DFT results

When Ge4Si3C [Pm] is calculated with GFN1-xTB (tight binding) (remark: doubtful: it relaxed to a cell whose proportions differ from the given one's by over 8%; without LO-TO splitting), the ω_max(Γ) is 646 1/cm. When NbZrC [P-62m] (cell parameters taken from ZrWC) is calculated with rev-vdW-DF2, the calculated bandgap is 0.00 eV. When Bi2Cs2O5 [P1] is calculated with PBEsol, the calculated bandgap is 1.56 eV. We ran HSE06 on Pb7Ge4Si [P3m1] and found that its calculated bandgap is 0.00 eV. When Zn3MgS2Se2 [R3m] (-1% [0001] uniaxial strain) is calculated with LDA, the E(ε) − E(0) is 0.667 meV atom⁻¹ and the uniaxial stress σ (positive in tension) is -0.998 GPa. We ran HSE06 on In4NPAs2 [P-42m] and found that its elastic stiffness constant C33 is 105.6 GPa, its elastic stiffness constant C44 is 41.72 GPa, its VRH Poisson's ratio is 0.303, its H_V (empirical estimate) is 5.064 GPa, its longitudinal sound speed in the polycrystalline material is 4.578 km/s and its S-wave velocity of the polycrystalline material is 2.434 km/s. We ran PET-OMAD-S (machine-learned potential) on O3-ScNaO2 and found that its V/N is 11.6 Å^3/atom. Experiment gives it a volume of 11.77 Å³/atom (diffraction). When 1T-PtTe2 (shear strain of +2.25% between the [1-100] and [11-20] directions) is calculated with PBEsol, the lowest optical-branch frequency at the BZ center (negative for an imaginary mode) is 100.6 1/cm. We ran PBEsol on MgCdZnO3 [Imm2] (remark: doubtful) and found that its ε_s is 9.5. We ran PBEsol on HfSiC2 [P63mc] (at 7.5 GPa) (remark: without LO-TO splitting) and found that its ω_max(Γ) is 875 1/cm. When Cu3TlSe2 [C2/m] is calculated with PBEsol, the V/N is 18.8 Å^3/atom. When AlB2-type HfB2 (+3% [11-20] uniaxial strain) is calculated with rev-vdW-DF2 (remark: without LO-TO splitting), the ω_max(Γ) is 789 1/cm.